Computed values

| formula | space group | system | method | remark | theoretical smallest direct gap [eV] | experimental value |
|---|---|---|---|---|---|---|
| In2AlSbAs2 | Imm2 | - | DFT (PBE) | doubtful: the gap is so narrow that the bands may be crossed or inverted | 0.027 | - |
| cubic zirconium(IV) oxide | - | at 5 GPa | mBJ | - | 4.944 | ZrO2 (monoclinic, P21/c) at ambient pressure: smallest direct gap = 5.3 eV (electron energy loss spectroscopy) |
| TiRuO<sub>3</sub> | R3c, No. 161 | - | DFT (PBEsol) | - | 0.333 | - |
| vacancy-ordered double perovskite Rb2SnBr6 | Fm-3m | at 4 GPa | HSE06@PBE | - | 1.747 | - |
| PbSnO<sub>2</sub> | P4mm, No. 99 | - | DFT-LDA | - | 1.830 | - |
| alpha-trisilicon tetranitride | P31c, No. 159 | (0001) plane strained biaxially by -1% | PBE+D3(BJ) | - | 4.969 | unstrained Si3N4 (P31c): optical gap = 5.6 eV (powder, diffuse reflectance edge) |
| Sc<sub>2</sub>SeTe<sub>2</sub> | - | atomically thin sheet | HSE06 hybrid DFT | - | 1.954 | - |
| ordered Sn<sub>0.5</sub>Si<sub>0.5</sub>O<sub>2</sub> | Cmmm, No. 65 | - | B3LYP | - | 4.602 | - |